Calculated properties

| Formula | Space group | System | Method | Result | observed |
|---|---|---|---|---|---|
| tetragonal zircon BiVO4 | - | +3% uniaxial deformation along [001] | GGA-PBEsol | theoretical lowest direct bandgap 2.455 eV | - |
| stannite Cu2ZnGeSe4 | I-42m | -3.6% uniaxial strain along [100] | PBEsol0 | theoretical lowest direct bandgap 1.522 eV; strain energy Es 4.480 meV atom⁻¹; σ (uniaxial, tension positive) -1.781 GPa | unstrained Cu2ZnGeSe4 (I-4): band gap 1.38 eV (powder, diffuse reflectance) |
| tetragonal K2TlVSe4 | I-42m | under 0.5 GPa pressure | RS-DDH | theoretical lowest direct bandgap 2.406 eV | - |
| rhombohedral GeC | R-3m | biaxial ε∥ = -1.5%, (10-10) plane | HSE | theoretical lowest direct bandgap 2.635 eV | - |